When YbAs (Fm-3m) is measured, the C44 is 47 GPa (NaCl structure, single crystal, Brillouin scattering). YbAs (ytterbium monoarsenide) [Fm-3m] was studied in vdW-DF3-opt2, where its single-crystal elastic constant C33 equals 160 GPa, its single-crystal elastic constant C44 equals 17.9 GPa and its single-crystal elastic constant C66 equals 17.9 GPa.
B2 Co3 Lu1 [P6/mmm] was studied in r²SCAN+rVV10, where its total magnetic moment per atom equals 0.04 μB per atom.
Experimentally, MgI2 (P-3m1) has a formation enthalpy of -360.1 kJ/mol (298 K). Within rev-vdW-DF2, CdI2-type magnesium diiodide [P-3m1] is found to have a ΔH_f of -1.09 eV per atom.
TaNi3 [P21/m] was studied in r²SCAN, where its ΔH_f equals -0.34 eV per atom.
In experiments on YSi2 (P6/mmm), the volume is 17.53 Å³/atom (diffraction). hexagonal yttrium disilicide was studied in HSEsol, where its volume equals 18.5 Å³/atom.
As measured, ZnSnAs2 (I-42d) has a Young's modulus of 97.7 GPa. chalcopyrite zinc tin diarsenide was studied in MS2, where its modulus of elasticity in shear (isotropic) equals 33.6 GPa, its aggregate Young's modulus equals 85.1 GPa, its aggregate Poisson's ratio equals 0.266, its single-crystal elastic constant C11 equals 89.3 GPa, its single-crystal elastic constant C12 equals 46.3 GPa and its single-crystal elastic constant C13 equals 45.8 GPa.
Experimentally, PbHfO3 (Pbam) has a static permittivity of 390 (300 K, at 100 kHz). orthorhombic lead hafnium oxide [Pbam] was studied in BLYP, where its total (electronic + ionic) dielectric constant equals 123.0.
Within PBEsol, Tl4Nb2S11 [P-1] is found to have a ΔH_f of -0.56 eV per atom.
In the lab, CrS (C2/c) shows a formation enthalpy of -155.65 kJ/mol (monoclinic, 298 K). CrS [C2/c] was studied in r²SCAN+rVV10, where its ΔH_f equals -0.89 eV per atom.
BaMnF4 (barium manganese tetrafluoride) [Cmc21] was studied in B3LYP, where its calculated smallest direct gap equals 5.30 eV.
As measured, AgCl (Fm-3m) has an electronic permittivity of 4.01 (NaCl type). Within B3LYP, rock-salt AgCl [Fm-3m] is found to have an ε_inf of 3.99.
In experiments on NdPO4 (P21/c), the refractive index is 1.793 (monazite, at 589 nm, least principal value, natural mineral). Within B3LYP, monazite neodymium(III) phosphate (remark: of the electrons alone, at long wavelengths) is found to have an optical index n of 1.77 and a n_max − n_min of 0.0657.
When Ag2SO4 (Fddd) is measured, the band gap is 3.86 eV (orthorhombic, powder, 300 K, UV-vis-NIR diffuse reflectance). orthorhombic Ag2SO4 [Fddd] was studied in SCAN, where its calculated band-gap energy equals 1.59 eV.
When CaZrO3 (Pnma) is measured, the formation enthalpy is -1767 kJ/mol (298 K, Kubaschewski's thermochemical tables). cubic calcium zirconium trioxide was studied in vdW-DF-cx, where its ΔH_f equals -3.26 eV per atom.
In experiments on Sb2Se3 (Pnma), the band gap is 1.2 eV (300 K). orthorhombic Sb2Se3 [Pnma] was studied in HSE06, where its calculated band-gap energy equals 1.49 eV.
Experimentally, Y3Ga5O12 (Ia-3d) has a = 12.27 Å (garnet). Y3Ga5O12 (YGG) [Ia-3d] was studied in rev-vdW-DF2, where its lattice parameter a equals 12.346 Å.
As measured, ZrSi2 (Cmcm) has a formation enthalpy of -159.4 kJ/mol (orthorhombic, 298 K). ZrSi2 (zirconium disilicide) [Cmcm] was studied in optB88-vdW, where its ΔH_f equals -0.59 eV per atom.
Measurements on SnO2 (P42/mnm) find a volume of 11.91 Å³/atom (diffraction). rutile tin(IV) oxide [P42/mnm] was studied in PBE0, where its volume equals 12.0 Å³/atom.
KInS2 [C2/c] (on the r2SCAN+rVV10 structure) was studied in HISS, where its calculated band-gap energy equals 3.75 eV.
BaTiSi3O9 [P-6c2] was studied in vdW-DF2, where its ΔH_f equals -3.16 eV per atom.
Within SCAN, cubic strontium dichloride (remark: without LO-TO splitting) is found to have a highest optical phonon frequency at Γ of 191 cm-1.
B3 N1 O10 Pb3 [Pnma] was studied in LAK, where its calculated band-gap energy equals 3.52 eV.
In experiments on AlAs (F-43m), the refractive index is 3.2 (zincblende, 298 K). Within r²SCANh, AlAs (aluminium arsenide) (remark: of the electrons alone, at long wavelengths) is found to have an optical index n of 2.81 and a n_max − n_min of 0.000.
Measurements on LaOCl (P4/nmm) find a volume of 19.46 Å³/atom (diffraction). Within r²SCAN+rVV10, matlockite-type lanthanum oxide chloride is found to have a volume of 19.3 Å³/atom.